{"compound": "MgGa2Ge", "space_group": "P4/mmm", "method": "r²SCAN", "calculated band gap [eV]": 0.00}
{"compound": "BaAl2O4 (barium aluminate)", "space_group": "P212121", "experimental value": "BaAl2O4 (P63): optical gap = 6.5 eV (roughly, at 10 K, by ultraviolet excitation spectroscopy, on a powder)", "method": "HSE", "calculated band gap [eV]": 5.74}
{"compound": "Tl2OsBr6", "space_group": "I4/mmm", "method": "HSE", "calculated band gap [eV]": 1.31}
{"compound": "Zn4SiS6", "space_group": "Cc", "method": "HSE", "calculated band gap [eV]": 2.86}